Simulation summary

Q: What does optB88-vdW give for trigonal Ir<sub>3</sub>CuAl<sub>6</sub> intermetallic (space group P3m1)?
A: The D(E) averaged from about 0.2 eV below to about 0.2 eV above E<sub>F</sub> is 0.393 states/eV per atom.

Task: estimate the N12 result for tetragonal Zr<sub>4</sub>Mo<sub>3</sub> intermetallic (space group I4/mmm).
Answer: calculated band-gap energy 0.00 eV

Task: estimate the SCAN result for cubic ordered Sn<sub>0.375</sub>Ge<sub>0.625</sub> (space group P-43m).
Answer: D(E) averaged from about 0.2 eV below to about 0.2 eV above E<sub>F</sub> 0.051 states/eV per atom

Q: What does MACE-MPA-0 (machine-learned potential) give for cubic potassium calcium tantalum oxide (KCaTa<sub>2</sub>O<sub>6</sub>) (space group Fm-3m) (same cell size and shape as KBaTa<sub>2</sub>O<sub>6</sub>)?
A: The polycrystalline longitudinal sound velocity is 6.131 km s⁻¹, the shear sound speed (polycrystalline) is 3.447 km s⁻¹ and the Debye temperature from elastic constants is 478.2 K.

Task: estimate the PBEsol result for tetragonal iron gold palladium antimonide (FeAu<sub>4</sub>PdSb) (space group P4/mmm) (remark: not the ground state).
Answer: mean atomic volume 18.1 Å3/atom

Task: estimate the PBEsol result for wurtzite lithium bromide (space group P6<sub>3</sub>mc) (external pressure of 3 GPa) (remark: without LO-TO splitting).
Answer: top zone-centre optical mode 383 cm-1
Measurements on LiBr (Fm-3m) find a highest zone-centre phonon of 171 cm⁻¹ (film, 295 K, far-infrared transmission minimum).

Q: What does HSE06 give for tetragonal barium platinum mercury nitride (Ba<sub>2</sub>PtHgN) (space group P4/mmm) (remark: without LO-TO splitting)?
A: The top zone-centre optical mode is 767 cm-1.

Q: What does r2SCAN give for monoclinic ordered Ga<sub>0.8</sub>Al<sub>0.2</sub>Sb (space group Cm)?
A: The mean atomic volume is 29.0 Å3/atom.